A neutral Sn-on-Ge antisite defect in C₃GeSi₃Sn (P3m1) (32-atom cell) was studied in DFT-PBEsol, where its mean outward shift of the defect site's first shell of neighbours equals 0.480 Å and its largest shift of a host atom equals 0.496 Å.
The (100) surface of Nb2CN (C2/m) (20.0 Å film) was studied in DFT-PBE, where its work function equals 3.5 eV.
A 2D slab of ordered NiSe₀.₅Te₀.₅ (R3m) (4 layers) was studied in PBE+D3(BJ), where its cleavage energy equals 0.8 J/m2.
Within DFT (r2SCAN), C₅HfN₃Zr₇ (Cm) is found to have a density of 7.554 g/cm³, a mean distance to the nearest neighbour of 2.308 Å, a lattice constant a of 11.40 Å, a lattice constant b of 6.589 Å, a lattice constant c of 5.700 Å and a β of the conventional cell of 109.4 °.
the GaLiS₂(100) surface (Pmn2₁) (5.7 Å film) was studied in HSE06@PBE, where its theoretical smallest direct gap equals 3.360 eV. Experiment gives bulk GaLiS2 (Pna21) a band gap of 3.93 eV (300 K, optical absorption).
Within DFT (LDA), the 4H-CSi(101̄0) surface (8.0 Å film, hydrogen-capped) is found to have a theoretical band gap of 2.8 eV. In the lab, bulk CSi (4H, P63mc) shows a band gap of 3.2 eV (indirect).
Within WC, the 1T-NiTe₂(101̄0) surface (16.6 Å film) (remark: doubtful) is found to have a density of states within about 0.2 eV of the Fermi level of 0.573 states/eV per atom.
A neutral native Ga interstitial in AlGa₂Sb₃ (P3m1) (24-atom cell, from the pure elements) was studied in DFT (r2SCAN) (remark: doubtful: it includes the strain energy of another functional's geometry), where its formation energy equals 1.7 eV.
N at the O position in Li₂O₂Pd (Immm) (4.17% N) was studied in r²SCAN0, where its theoretical widest gap near the Fermi level equals 3.478 eV, its theoretical gap between filled and empty levels equals 3.478 eV, its net spin moment of the cell equals 1 μB and its largest spin moment on one atom equals 0.552 μB.
A neutral missing Ti atom in Heusler Fe₂SnTi (Fm3̄m) (32-atom cell) was studied in DFT-PBE (remark: doubtful: the moment doesn't fit the electron count, so bands are partly filled on this k-mesh), where its theoretical gap between filled and empty levels equals 0.000 eV.
Within PET-MAD-S 1.6 (machine-learned potential), Al₂AsIn₂PSb₂ (Pm) is found to have a shear modulus (Hill average) of 26.86 GPa, a Young's modulus (Hill average) of 69.29 GPa, a highest zone-centre vibration of the computed cell of 339.4 cm⁻¹, an energy of mixing from InAlAsSb and InAlPSb in the Pm structure of 7.802 meV/atom, a Poisson's ratio (Hill average) of 0.290 and a Vickers hardness (empirical estimate) of 4.057 GPa.
Within DFT-PBEsol, Ta at the W position in ordered W₀.₅Mo₀.₅S₂ (P6̄m2) (1 in 4) (remark: doubtful: it includes the strain energy of another functional's geometry) is found to have a substitution energy of -0.5 eV.
Within DFT (LDA), the B1 FLi(001) surface (13.7 Å film) is found to have an ionization potential of 8.0 eV. In experiments on FLi (Fm-3m), the ionisation energy is 12 eV (approximate value, top of F 2p valence band).
the As₂Be₂Mg(112̄0) surface (P3̄m1) (15.1 Å film) was studied in DFT (r2SCAN), where its ionization potential equals 4.6 eV.
the ordered Cd₀.₅Zn₀.₅Se(112̄0) surface (P3m1) (4.1 Å film) was studied in DFT (r2SCAN), where its ionization potential equals 6.3 eV.
Within HSE06@PBE, a sheet of HfSSe (P3m1) (5 layers) (remark: doubtful: the k-mesh, or the interpolation on it, may be too coarse) is found to have an electron affinity of 4.8 eV.
The (010) surface of Nb2Se3 (P21/m) (6.9 Å film) was studied in RPBE, where its work function equals 4.7 eV.
Within PET-MAD-S 1.6 (machine-learned potential), ordered Cs₀.₂₅Rb₀.₇₅Au (Im3̄m) is found to have a transverse speed of sound in a polycrystal of 1.082 km/s and an elastic Debye temperature of 109.3 K.
Within DFT-PBE, a (010) surface slab of Al₂Ti (about 12 Å thick, with Si for the outermost Al) is found to have a theoretical band gap of 0.0 eV.
Within HSE06@PBE, a neutral Se-on-As antisite defect in a sheet of As₂Se₃ (30-atom cell) (remark: doubtful) is found to have an ionization potential of 5.4 eV.
the Mo₂W(001) surface (Fmmm) (6.7 Å film) was studied in DFT-PBEsol, where its density of states within about 0.2 eV of the Fermi level equals 0.956 states/eV per atom.
Cu2CdSnTe2S2 (Fmm2) was studied in PET-OMAD-S (machine-learned potential), where its shear modulus (Hill average) equals 18.31 GPa, its Young's modulus (Hill average) equals 49.67 GPa and its Poisson's ratio (Hill average) equals 0.357.
Se substituting for Cl (site 2 of 3) in Cs6Cl5Br (Cmmm) (20% Se) was studied in DFT-PBEsol, where its lattice constant a equals 8.361 Å, its lattice constant b equals 25.11 Å, its lattice constant c equals 4.003 Å, its mean distance from the doped site to its 8 nearest neighbours equals 3.674 Å and its change in volume per atom equals 1.927 %.
Within DFT-PBE, the Mg₅O₆Zn(100) surface (C2/m) (13.6 Å film) is found to have an ionization potential of 4.4 eV.
the L10 FeNi(110) surface (P4/mmm) (5.2 Å film) was studied in DFT-PBE, where its magnetic moment equals 1.8 μB/atom.
the ordered In₀.₅Ga₀.₅P(112̄0) surface (P3m1) (10.0 Å film) was studied in DFT (r2SCAN), where its surface energy equals 0.6 J/m2.
Within DFT-PBE, ordered Sn₀.₅Ge₀.₅O₂ (Cmmm) (remark: doubtful: it includes the strain energy of another functional's geometry) is found to have a formation energy of -1.6 eV/atom.
Sr at the La position (next to 4 F and 3 N) in F₃La₂N₃Y₂ (Pm) (12.5% Sr) was studied in hybrid DFT (HSE06), where its theoretical widest gap near the Fermi level equals 1.902 eV and its theoretical gap between filled and empty levels equals 0.000 eV.
the CdMgS₄Zn₂(010) surface (Cm) (9.8 Å film) was studied in hybrid DFT (HSE06), where its theoretical band gap equals 3.6 eV.
Within PET-MAD-S 1.6 (machine-learned potential), the (010) surface of orthorhombic NiGe (Pnma) (7.0 Å film) is found to have a surface energy of 1.6 J/m2.
A 2D slab of MoReS₈Ta₂ (Cm) (2 layers) was studied in PBE+D3(BJ), where its mean distance to the nearest neighbour equals 2.414 Å, its height between the outermost atoms equals 9.155 Å and its mean spacing of the layers equals 5.969 Å.
Within DFT-PBEsol, O₃PbS (P2₁/m) is found to have a mean distance from S to its 3 nearest neighbours of 1.545 Å.